Calculated properties

Formula  Symmetry  System  experiment  Functional  Result
Ba3BiMn3N3  Fmmm  -  -  DFT-r2SCAN  volume 21 Å³/atom
TlCuSe  P4/nmm  -  -  r2SCAN, from the elastic constants  longitudinal sound speed of a polycrystal 1.95 km/s; shear sound speed of a polycrystal 0.76 km/s; Debye temperature from the elastic constants 67 K
MnHfO3  R3c  -  -  DFT-r2SCAN  density 7.82 g/cm³; energy above competing phases 29 meV/atom; cohesive energy 6.64 eV/atom
MnRuRhSb  F-43m  -  -  DFT-r2SCAN  energy of formation -0.4 eV/atom
Al(HF2)F2  C2/m  -  -  DFT-HSE06  calculated least direct gap 10.91 eV
KHP2O6  P1  -  -  the Bethe-Salpeter equation (on r2SCAN's bands)  binding energy of the lowest singlet exciton by the Bethe-Salpeter equation 1.486 eV; height of the first bright exciton above the lowest singlet 0.000 meV; total oscillator strength of the first bright exciton 0.43 per nm³; best-polarised oscillator strength of the first bright exciton 1.3 per nm³; height of the lowest singlet exciton above the lowest triplet 282.6 meV
RbVMoBr6  P3m1  -  -  r2SCAN+U+rVV10  largest atomic moment 2.51 μB; magnetisation 0.00 T; lead of parallel spins over the best other order -120 meV per magnetic atom
Ca4MgO5  R-3m  -  -  DFT-HSE06  energy of formation -2.9 eV/atom
Rb2AuBr4  P2/m  -  -  DFT-HSE06  calculated least direct gap 0.79 eV
γ-MnO(OH)  -  -  volume = 8.45 Å³/atom (diffraction)  r2SCAN+U  volume 9 Å³/atom
Ta4CN3  P63/mmc  ion: Cu, by: interstitial  -  the learned potential PET-MAD (on structures that it relaxed and DFT didn't)  migration barrier for interstitial Cu, by a learned potential 3.34 eV
MgI2  R-3m  -  -  DFT-HSE06  calculated band gap 4.3 eV
IrPS  P213  start: r²SCAN  -  GW (G₀W₀@r2SCAN)  calculated band gap 2.5 eV
NbIn8S  P-3m1  -  -  DFT-r2SCAN  calculated band gap 0.0 eV
ThNi8BeSi4  Cc  -  -  DFT-r2SCAN  net moment 0.0 μB/atom
RhBiAs  P21/c  -  -  DFT-r2SCAN  volume 21 Å³/atom